DFT results

With GGA-PBEsol, we obtain for AsCoO3 (P4mm) (at 6 GPa) a N(E) within ~0.2 eV of EF of 0.429 states/eV per atom.
Calculations on NiSnAs2 (R3m) (+2% uniaxial strain along [11-20]) with GGA-PBEsol yield a computed E_gap of 0.00 eV.
Calculations on tetragonal YIn₄N₅ (I4/m, tetragonal) (-1.5% (001) biaxial strain) with r²SCAN yield a strain perpendicular to the (001) plane of 1.388 %.
Calculations on TaNbNi6 (P4/mmm) with PET-OMat-S (machine-learned potential) (remark: without LO-TO splitting) yield a highest Γ-point phonon frequency of 240 cm-1.
Calculations on MnO2 (Fd-3m) (-2.25% biaxial strain in the (001) plane, other dimensions held) with CHGNet 0.3.0+D3(BJ) (machine-learned potential) yield an energy relative to the unstrained structure of 6.205 meV per atom and an average in-plane stress (tensile positive) of -4.038 GPa.
With HSE03, we obtain for a sheet of SnHfS2Se2 a computed direct band gap of 0.800 eV.
Calculations on tetragonal ordered AlP₀.₈As₀.₂ (I-4, tetragonal) with GGA-PBEsol yield a bulk modulus B0 of 84 GPa.
Calculations on trigonal ScLuIn₂O₆ (P-3m1, trigonal) (at p = 5 GPa) with GGA-PBEsol yield a lattice parameter a of 3.500 Å, a cell parameter along the c axis of 12.06 Å, a mass per unit volume of 7.077 g cm⁻³, a nearest-neighbor distance averaged over all atoms of 2.096 Å and a mean In-site bond distance (CN = 5) of 2.058 Å.
Calculations on trigonal PdCu₅Sn₆ (P-3m1, trigonal) with AM05 yield a volume per atom of 18.4 Å³ per atom.
Calculations on hexagonal ordered Ge₁.₅Sn₁.₅N₄ (P-6, hexagonal) with rSCAN (remark: doubtful) yield a hole conductivity effective mass (directional harmonic mean) of 1.891 m_e.
As measured, GaAs (F-43m) has a band gap of 1.42 eV (300 K). With PBE0@PBE, we obtain for wurtzite gallium arsenide (P6₃mc, hexagonal) a computed direct band gap of 1.897 eV.
With PET-OMat-S (machine-learned potential), we obtain for TaCo4Ni3Si4 (Pm) a wavenumber of the lowest-lying optical phonon at the Brillouin zone centre (negative if imaginary) of 65.27 cm-1.
With GGA-PBEsol, we obtain for tetragonal VNi₂ (I4/mmm, tetragonal) a computed E_gap of 0.00 eV.
With GGA-PBE, we obtain for tetragonal tin disulfide (I-42d, tetragonal) (+1.2% (001) biaxial strain) a strain perpendicular to the (001) plane of -1.284 %.
Calculations on monoclinic VCuI₂F (P2/m, monoclinic) with GGA-PBEsol yield a volume per atom of 22.4 Å³ per atom.
Calculations on orthorhombic ordered Zn₀.₅Hg₀.₅Se₀.₅Te₀.₅ (Pmm2, orthorhombic) ((100)-plane biaxial strain: +1%, cell clamped out of plane) with Stillinger-Weber (force field) yield a wavenumber of the lowest-lying optical phonon at the Brillouin zone centre (negative if imaginary) of 79.14 cm-1.
Calculations on trigonal TiSnTe₄ (P3m1, trigonal) with PBE+D3(BJ) yield a formation energy from the elements of -0.35 eV/atom.
With PET-OMat-S (machine-learned potential), we obtain for GeSi11 (C222) a modulus of rigidity (Hill average) of 42.10 GPa, a Young's modulus (Voigt–Reuss–Hill average) of 110.4 GPa, an isotropic Poisson ratio (VRH) of 0.311, a longitudinal sound speed in the polycrystalline material of 6.738 km/s, a S-wave velocity of the polycrystalline material of 3.529 km/s and an elastic Debye temperature θD of 470.1 K.
With GGA-PBE, we obtain for Ta2CoC2 (P4/mnc) a volume per atom of 10.6 Å³ per atom.
Calculations on Ti5C2N3 (R-3m) with MACE-MPA-0 (machine-learned potential) yield a formation energy from the elements of -1.44 eV/atom.
Calculations on Cs4HFBr2 (Cmmm) with GGA-PBE yield a CBM effective mass of 0.76 m_e.
Calculations on tetragonal ordered Cd₀.₅Hg₀.₅O (P4/mmm, tetragonal) (+2.25% [100] uniaxial strain, lateral dimensions fixed) with GGA-PBEsol yield a computed E_gap of 0.00 eV.
Calculations on tetragonal Fe₅Co₂MnNi₂ (P4/mmm, tetragonal) with PET-OMat-S (machine-learned potential) yield a formation energy from the elements of 0.04 eV/atom.
When unstrained Na3Sb (P63/mmc) is measured, the volume is 29.48 Å³/atom (diffraction). Calculations on hexagonal sodium antimonide (P6₃/mmc, hexagonal) (+1.6% (0001) biaxial strain) with GGA-PBE yield a volume per atom of 30.7 Å³ per atom.
In the lab, unstrained AgCrSe2 (R3m) shows an ordered moment of 2.7 μB (for Cr, neutron diffraction). With LDA, we obtain for rhombohedral silver chromium diselenide (R3m, rhombohedral) (+1% (0001) biaxial strain) a max. atomic spin moment ms of 3.227 μ_B, an energy relative to the unstrained structure of 1.121 meV per atom and an average in-plane stress (tensile positive) of 0.899 GPa.
Calculations on PtCuAl2 (P4mm) with EAM (force field) (remark: doubtful: it relaxed to a cell whose proportions differ from the given one's by over 8%) yield a volume per atom of 14.5 Å³ per atom.
Calculations on trigonal PbSiC₂ (P3m1, trigonal) (-2% (0001) biaxial strain) with LDA yield an energy relative to the unstrained structure of 14.38 meV per atom and an average in-plane stress (tensile positive) of -8.992 GPa.
Calculations on trigonal MgCd₃Zn₂S₆ (P3m1, trigonal) (-2% (0001) biaxial strain) with GGA-PBE yield a strain perpendicular to the (0001) plane of 1.463 %.
With MACE-MPA-0+D3(BJ) (machine-learned potential), we obtain for tetragonal ordered Hf₀.₂₅Zr₀.₅Ti₀.₂₅O₂ (P-4m2, tetragonal) a volume per atom of 11.0 Å³ per atom.
With GGA-PBEsol, we obtain for AgCuNiSn (R3m) (at 20 GPa) a N(E) within ~0.2 eV of EF of 0.368 states/eV per atom.
In the lab, unstrained Ag (2H, P63/mmc) shows c = 4.8 Å. In the lab, unstrained Ag (Fm-3m) shows a density of 10.5 g/cm³ (bulk). Calculations on hcp silver (P6₃/mmc, hexagonal) (-1.2% (10-10) biaxial strain) with GGA-PBEsol yield a cell parameter along the c axis of 4.623 Å, a mass per unit volume of 10.85 g cm⁻³, a nearest-neighbor distance averaged over all atoms of 2.836 Å, a shortest center-to-vertex distance in the Ag coordination polyhedron of 2.836 Å, a longest Ag–neighbour distance in the first coordination sphere of 2.891 Å and a strain perpendicular to the (10-10) plane of 1.318 %.
Calculations on 1T-tantalum diselenide ((0001)-plane biaxial strain: +2%, cell clamped out of plane) with GGA-PBEsol yield a N(E) within ~0.2 eV of EF of 0.565 states/eV per atom and an average Fermi velocity of 4.839 10⁵ m/s.